Calculated properties

Compound, Space group, System, experimental value, Method, Remark, Result
Ga3B5N4As4, Cm, "neutral N-site vacancy (V(N)) (site 1 of 4), 32-atom cell, from the pure elements", -, DFT (PBEsol), doubtful, defect formation energy 2.09 eV
La2Rh (11-20) surface, R-3m, 6.4 Å film, -, r2SCAN+SOC, doubtful: it includes the strain energy of another functional's geometry, surface energy 0.93 J/m²
InGa3P3As, Cm, "S-on-P substitution (S(P)) (site 2 of 4), 1 in 12", -, MACE-MPA-0 (machine-learned potential), -, substitution energy -0.23 eV
Au3Sn2Sb2 (110) surface, C2/m, 8.1 Å film, -, vdW-DF3-opt1, doubtful: it includes the strain energy of another functional's geometry, surface energy 0.66 J/m²
K2Mo3As3, P-6m2, "neutral H interstitial, 32-atom cell, from the pure elements", -, HSE06 hybrid DFT, doubtful: it includes the strain energy of another functional's geometry, defect formation energy -0.71 eV
211 MAX phase Hf2AlC (10-10) surface, -, 8.4 Å film, -, r2SCAN meta-GGA, -, work function 3.92 eV
AgCu4In, F-43m, "neutral Ag vacancy, 24-atom cell, from the pure elements", -, r2SCAN+D3(BJ), -, defect formation energy 1.09 eV
YPtSn (10-10) surface, P-62m, 12.9 Å film, -, r2SCAN+SOC, -, work function 3.29 eV
Sn3Ge7Si6, Cm, -, -, r2SCAN meta-GGA, -, lattice constant a 7.051 Å; lattice constant b 4.070 Å; lattice constant c 26.73 Å
HgZnSeTe, P-4m2, "Au substituting for Zn (next to 4 Se), 1 in 8", -, DFT (PBEsol), -, substitution energy 1.77 eV
SrCaU2O8, P2/m, "neutral U-site vacancy (V(U)) (site 1 of 2), 24-atom cell", -, B3PW91, -, calculated gap between filled and empty levels 3.214 eV; net spin moment of the cell 2 μB; largest spin moment on one atom 0.738 μB
Mg3RhAl3Si2 (10-10) surface, P-62m, 17.4 Å film, -, optB88-vdW, -, density of states within about 0.2 eV of the Fermi level 0.329 states/eV per atom
ScPbIO6 (11-20) surface, P312, 5.4 Å film, -, mBEEF, -, electron affinity 4.94 eV
Ca2Mg3La, P4/mmm, "Sr-on-La substitution (Sr(La)), 1 in 4", -, DFT-LDA, -, substitution energy 0.13 eV
HfSi, C2/c, -, HfSi (Pnma): volume = 16.97 Å³/atom (diffraction), OFR2, -, volume 16.6 Å³ per atom
PuOsB4 (010) surface, Cmmm, 4.7 Å film, -, r2SCAN meta-GGA, not the ground state, density of states within about 0.2 eV of the Fermi level 0.373 states/eV per atom; spin polarisation near the Fermi level 50.92 %; largest spin moment on one atom 4.474 μB
HfTa4VC4, P2/m, "N-on-C substitution (N(C)) (next to 2 Hf, 3 Ta and 1 V), 1 in 16", -, r2SCAN meta-GGA, -, lattice constant a 5.416 Å; lattice constant b 3.127 Å; lattice constant c 7.633 Å; mean distance from the doped site to its 6 nearest neighbours 2.212 Å; change in volume per atom -0.289 %
Na2MnSiO4, Pc, -, -, mBEEF, -, largest spin moment on one atom 4.499 μB
SrCaGe4O10, P1, -, -, DFT-LDA, -, volume 11.4 Å³ per atom
BeZn2Te3, P3m1, -, -, r2SCAN meta-GGA, -, bulk modulus 52 GPa
K2PdS2 (010) surface, Cmc2_1, 22.9 Å film, -, HSE06 hybrid DFT, -, surface energy 0.53 J/m²
Sr2MgGa3Al4, C222, "Si-on-Ga substitution (Si(Ga)) (5-fold site), 1 in 9", -, r2SCAN meta-GGA, -, substitution energy 0.42 eV
Sc3NiGa2Al3, P31m, -, -, HSE06 hybrid DFT, -, density of states within about 0.4 eV of the Fermi level 0.224 states/eV per atom
clinoenstatite-type MgGeO3, -, "Pb-on-Mg substitution (Pb(Mg)) (site 1 of 2), 25% Pb", "undoped MgGeO3 (Pbca): optical gap = 5.68 eV (polycrystal, 295 K, diffuse reflectance)", r2SCAN meta-GGA, -, calculated widest gap near the Fermi level 2.830 eV; calculated gap between filled and empty levels 2.830 eV